HfZrVN3 (space group P3m1) was studied in r2SCAN+D3(BJ)-ATM (remark: doubtful), where its V/N equals 11 A^3/atom.
Within EAM (force field), Ti2CoCu (space group P4/mmm) (+1% biaxial strain in the (100) plane, other dimensions held) is found to have an E_strained − E_unstrained of 2.159 meV atom⁻¹ and a mean in-plane normal stress in the tension-positive convention of 2.336 GPa.
Within PET-OMat-S (machine-learned potential), PtIr3Sn4 (space group R3, #146) is found to have a lowest zone-center optical phonon frequency (negative if imaginary) of 44.37 cm^-1.
Ga3Al5N8 (space group P3m1) (P3m1 order with 38% unlike pairs) was studied in GGA-PBEsol, where its calculated Eg (direct) equals 2.983 eV.
In3GaTe2Se2 (space group P3m1, #156) was studied in SevenNet-0+D3(BJ) (machine-learned potential), where its V/N equals 31 A^3/atom.
ordered Ta0.5Nb0.5C (space group R-3m, #166) was studied in GGA-PBEsol, where its ΔEf equals -0.7 eV/atom.
VFeCoGe (space group F-43m, #216) was studied in GGA-PBE, where its total magnetic moment per atom equals 0.5 μB per atom. As measured, VFeCoGe (alloy, Im-3m) has a saturation moment per atom of 0.4481 μB (100 K, magnetization isotherm to 3 T).
Fe3Ni4Pt (space group I4/mmm, #139) was studied in DFT-LDA, where its V/N equals 11 A^3/atom.
Li2NiGaF7 (space group Ima2, #46) was studied in PBE+U, where its total magnetic moment per atom equals 0.0 μB per atom.
WCrB8 (space group C2/m, #12) (+0.8% (010) biaxial strain) was studied in PET-OMat-S (machine-learned potential), where its V/N equals 8 A^3/atom.
stishovite (SiO2) (space group P42/mnm) (at 9 GPa) was studied in GGA-PBE, where its lattice parameter a equals 4.179 Å, its cell length c equals 2.678 Å, its density ρ equals 4.266 g cm⁻³, its nearest-neighbor distance averaged over all atoms equals 1.765 Å, its shortest Si–neighbor distance in the first coordination shell equals 1.765 Å and its maximum first-shell bond length around silicon equals 1.806 Å. Measurements on SiO2 (stishovite, P42/mnm) at ambient pressure find a = 4.18, c = 2.667 Å and a density of 4.28 g/cm³ (298 K, crystallographic).
skutterudite-type NiSb3 was studied in GGA-PBEsol, where its density ρ equals 7.445 g cm⁻³, its nearest-neighbor distance averaged over all atoms equals 2.547 Å, its lattice parameter a equals 9.112 Å and its average nearest-neighbor distance at the 6-coordinate Ni site equals 2.547 Å.
double perovskite Cs2NaBiI6 (-0.75% (111) biaxial strain) was studied in GGA-PBE, where its E_strained − E_unstrained equals 0.307 meV atom⁻¹ and its mean in-plane normal stress in the tension-positive convention equals -0.123 GPa.
Within PBE+D3(BJ), SnMgO2 (space group P21/m, #11) ((001) in-plane biaxial strain of -1.5%, no out-of-plane cell relaxation) (remark: doubtful) is found to have a hole effective mass mh* harmonically averaged over directions of 1.316 mₑ.
BiVO4 (bismuth orthovanadate) (space group Cmmm, #65) was studied in PET-OMAD-S (machine-learned potential), where its Hill-averaged shear modulus GH equals 68.71 GPa and its Young's modulus (Voigt–Reuss–Hill average) equals 180.0 GPa.
TaNbV2O10 (space group P4, #75) (+0.8% [001] uniaxial strain) was studied in SevenNet-0 (machine-learned potential), where its V/N equals 14 A^3/atom.
Within r²SCAN, SnWO5 (space group I4mm, #107) (under 15 GPa pressure) is found to have a calculated Eg (direct) of 2.326 eV.
Within HSEsol, ordered Sn0.5Si0.5O2 (space group Cmmm, #65) (+1.2% (010) biaxial strain) is found to have a calculated bandgap energy of 3.6 eV.
Within GGA-PBE, KScZn2F8 (space group Cm, #8) is found to have a V/N of 14 A^3/atom.
Within r²SCAN, PbZnSe2 (space group R-3m) (-2.4% biaxial strain in the (0001) plane) (remark: doubtful) is found to have an average DOS within approximately ±0.2 eV of the Fermi level of 0.036 states/eV per atom.
Within LAK, Ti2NbTa2C5 (space group R3m, #160) (under uniaxial strain of -3% in the [0001] direction, other dimensions fixed) is found to have an average DOS within approximately ±0.2 eV of the Fermi level of 0.279 states/eV per atom.
Within rev-vdW-DF2, a two-dimensional (2D) nanosheet of ordered MgI0.5Br1.5 (remark: doubtful) is found to have an electron affinity of 3.4 eV.
HfTa2TiSi4 (space group Pmmm, #47) was studied in GGA-PBEsol, where its maximum first-shell bond length around tantalum equals 3.010 Å.
Na2CaNI (space group P4/mmm) was studied in optB86b-vdW (remark: doubtful), where its V/N equals 22 A^3/atom.
Cs2TiBrI5 (space group I4mm, #107) was studied in vdW-DF (remark: doubtful), where its me* equals 1.58 mₑ.
Within PBE+D3(BJ), face-centered cubic gold (under 4 GPa pressure) is found to have an average DOS within approximately ±0.2 eV of the Fermi level of 0.281 states/eV per atom and an average electron speed at the Fermi level of 13.54 10⁵ m/s.
Within HSE, GeSi5 (space group P-3m1, #164) is found to have a calculated Eg (direct) of 1.482 eV.
Ga2AlAs3 (space group P3m1, #156) was studied in PBE0@PBE, where its calculated bandgap energy equals 2.2 eV.
Within MACE-MPA-0 (machine-learned potential), In2Al3SbAs4 (space group Cm) is found to have a bulk modulus B0 of 59 GPa.
Within GGA-PBEsol, ScNbO4 (scandium niobate) (space group P-4m2, #115) (remark: doubtful) is found to have a me* of 0.58 mₑ.
Within r²SCAN, YOI (yttrium oxyiodide) (space group P4/nmm, #129) is found to have a hole effective mass mh* harmonically averaged over directions of 0.657 mₑ.
Within DFT-LDA, Y6InBN8 (space group C2/m) is found to have an average nearest-neighbor distance at the 6-coordinate B site of 2.590 Å.